{"formula": "SrSiN2", "sg": "P-6m2, No. 187", "xc": "rev-vdW-DF2", "theoretical band gap [eV]": 0.00, "experiment": "SrSiN2 (P21/c): optical gap = 4.2 eV (roughly, at an unstated temperature)"}
{"formula": "CsBr", "sg": "Pm-3m", "case": "on the lattice of TlBr", "xc": "DFT-PBEsol", "theoretical band gap [eV]": 5.08, "experiment": "unstrained CsBr (CsCl type, Pm-3m): band gap = 7.3 eV (mostly low-temperature values)"}
{"formula": "Hf2WMo2C5", "sg": "R-3m, No. 166", "case": "(0001) biaxial strain, ε = -1%", "xc": "DFT-PBE", "theoretical band gap [eV]": 0.00}
{"formula": "Ca2NH", "sg": "P-3m1", "xc": "DFT-PBEsol", "theoretical band gap [eV]": 1.63}
{"formula": "TiVO3", "sg": "R3c, No. 161", "case": "(11-20) biaxial strain, ε = -2.4%", "xc": "PBE+U", "remark": "doubtful: so small a gap may close between the k-points", "theoretical band gap [eV]": 0.09}
{"formula": "Co3Ni5Si8", "sg": "Pm, No. 6", "case": "-2% axial strain in the [001] direction", "xc": "LAK", "theoretical band gap [eV]": 0.00}
{"formula": "Pt5Ir3Si8", "sg": "Pm, No. 6", "case": "pressurized to 4.5 GPa", "xc": "WC", "theoretical band gap [eV]": 0.00}
{"formula": "Ga6Se7", "sg": "P21/m, No. 11", "xc": "rev-vdW-DF2", "theoretical band gap [eV]": 0.00}
{"formula": "GeSi9", "sg": "R3m, No. 160", "xc": "DFT-HSE06", "theoretical band gap [eV]": 1.11}
{"formula": "MnFePd3Ni3", "sg": "P2/m", "xc": "revTPSS", "theoretical band gap [eV]": 0.00}
{"formula": "HfZrO4", "sg": "Pc, No. 7", "xc": "HSE06@PBE", "theoretical band gap [eV]": 5.99}
{"formula": "Sb2O2Te", "sg": "R3m, No. 160", "xc": "TASK", "theoretical band gap [eV]": 0.82}